Calculated properties

* Sc3Tl (space group Pm-3m): r²SCAN bulk modulus B$_0$ 64 GPa
* Cd1 Se3 Te3 Zn5 (space group P3m1, No. 156): Stillinger-Weber (force field) bulk modulus B$_0$ 68 GPa
* Ga3As2Sb (space group I-4m2): r²SCAN bulk modulus B$_0$ 65 GPa
* FeSi-type RuSi (space group P213): PBE bulk modulus B$_0$ 208 GPa
* Cs1 H6 Ti1 Tl1 (space group P3m1, No. 156): PBE bulk modulus B$_0$ 12 GPa
* Al5 Au1 Zn4 (space group Cm, No. 8): PET-OMat-S (machine-learned potential) bulk modulus B$_0$ 68 GPa
* Al3 Ga5 Se8 (space group P3m1, No. 156): PET-OMat-S+D3(BJ) (machine-learned potential) bulk modulus B$_0$ 30 GPa
* L12 ScPd$_3$: r2SCAN+rVV10 bulk modulus B$_0$ 167 GPa
* B2 MgSc: PBEsol bulk modulus B$_0$ 52 GPa
* Ga3 In2 Sb5 (space group Imm2, No. 44): PET-MAD-S 1.6 (machine-learned potential) bulk modulus B$_0$ 45 GPa
* NbV2Si6 (space group C2/m): PET-MAD-S 1.6 (machine-learned potential) bulk modulus B$_0$ 167 GPa
* Li2IrMoO6 (space group R-3): PET-OMat-S (machine-learned potential) bulk modulus B$_0$ 154 GPa
* C1 Ta4 (space group Pm$\bar{3}$m, No. 221): MACE-MPA-0 (machine-learned potential) bulk modulus B$_0$ 258 GPa
* Ag3 Br2 Cl1 (space group P$\bar{3}$m1, No. 164): PBE bulk modulus B$_0$ 40 GPa
* C1 Hf1 N3 Ti3 (space group R3m, No. 160): PET-MAD-S 1.6 (machine-learned potential) bulk modulus B$_0$ 235 GPa
* Ge3S2Se (space group P-3m1): MACE-MPA-0 (machine-learned potential) bulk modulus B$_0$ 67 GPa
* Al1 Ca2 Sb1 (space group Amm2, No. 38): LDA bulk modulus B$_0$ 45 GPa
* Ca1 Cd2 O4 Zn1 (space group P1, No. 1): MACE-MPA-0 (machine-learned potential) bulk modulus B$_0$ 85 GPa
* MgZn2Te3 (space group P3m1): PBE bulk modulus B$_0$ 39 GPa
* Ga1 N2 Sc1 (space group P3m1, No. 156): PBEsol bulk modulus B$_0$ 160 GPa
* face-centered cubic copper: WC (remark: doubtful) bulk modulus B$_0$ 181 GPa [expt.: bulk modulus = 137.1 GPa (300 K, ultrasonic pulse-echo)]
* gold (space group Fm$\bar{3}$m, No. 225): optB88-vdW bulk modulus B$_0$ 171 GPa [expt.: bulk modulus = 165 GPa]
* Nb1 Sb2 Ta1 (space group Imm2, No. 44): MACE-MPA-0+D3(BJ) (machine-learned potential) bulk modulus B$_0$ 163 GPa
* gray arsenic (space group R$\bar{3}$m, No. 166): PET-OMat-S (machine-learned potential) bulk modulus B$_0$ 47 GPa [expt.: bulk modulus = 63.1 GPa (298 K)]